Simulation summary

We ran r2SCAN on 2H-CuAlO2 (P63/mmc) and found that its atomic volume is 9.9 Å³/atom. As measured, it has a volume of 9.99 Å³/atom (diffraction).